AM05 run on brownmillerite Co₂Sr₂O₅ (#46) finished: spin moment of Co = 1.95 μB, spin moment of O = 0.17 μB; vs experiment: ordered moment = 3.12 μB (for Co, give or take 0.13, the larger of two, on the octahedral site, at 10 K, by neutron diffraction, on a powder)
LAK run on TbScO3 (Pnma) (remark: 4f levels left out) finished: theoretical band gap = 5.17 eV; vs experiment: TbScO3 (Pnma): optical gap = 5.61 eV (extrapolated as a direct edge, at an unstated temperature, by spectroscopic ellipsometry, on a film)
r2SCAN+D4 run on Li2ZrF6 (P-31m) finished: highest phonon at Γ with LO-TO splitting = 638 cm⁻¹
PBE0 run on cubic SrTiO3 (Pm-3m) finished: lattice constant a = 3.894 Å; vs experiment: a = 3.905 Å (perovskite, 298 K)
PBE+D3 run on CsCl-type AgLa finished: bulk modulus = 56 GPa; vs experiment: bulk modulus = 48.9 GPa (270 K, from measured elastic constants)
LAK run on eta-TiNi3 (P63/mmc) finished: formation energy = -0.34 eV per atom; vs experiment: formation enthalpy = -140.16 kJ/mol, or -0.36317 eV/atom (298 K)
HSE06+D3 run on CaB₆ (#221) finished: isotropic shear modulus = 94.8 GPa, isotropic Young's modulus = 238 GPa, isotropic Poisson's ratio = 0.255, elastic constant C11 = 480 GPa, elastic constant C12 = 3.2 GPa, elastic constant C13 = 3.2 GPa; vs experiment: Young's modulus = 452 GPa (CaB6 type)
rVV10 run on FeTi (#221) finished: volume = 13.0 Å³ per atom; vs experiment: volume = 13.18 Å³/atom (diffraction)
PBE+D3 run on AlTiNi₂ (#225) finished: volume = 12.3 Å³ per atom
BLYP run on In₂Ag₂GeSe₆ (#9) finished: formation energy = -0.39 eV per atom
AM05 run on AlB2-type MgB₂ (#191) finished: formation energy = -0.10 eV per atom; vs experiment: formation enthalpy = -51.5 kJ/mol, or -0.178 eV/atom (calorimetry)
revPBE run on ThO₂ (#225) finished: theoretical band gap = 4.48 eV; vs experiment: band gap = 5.75 eV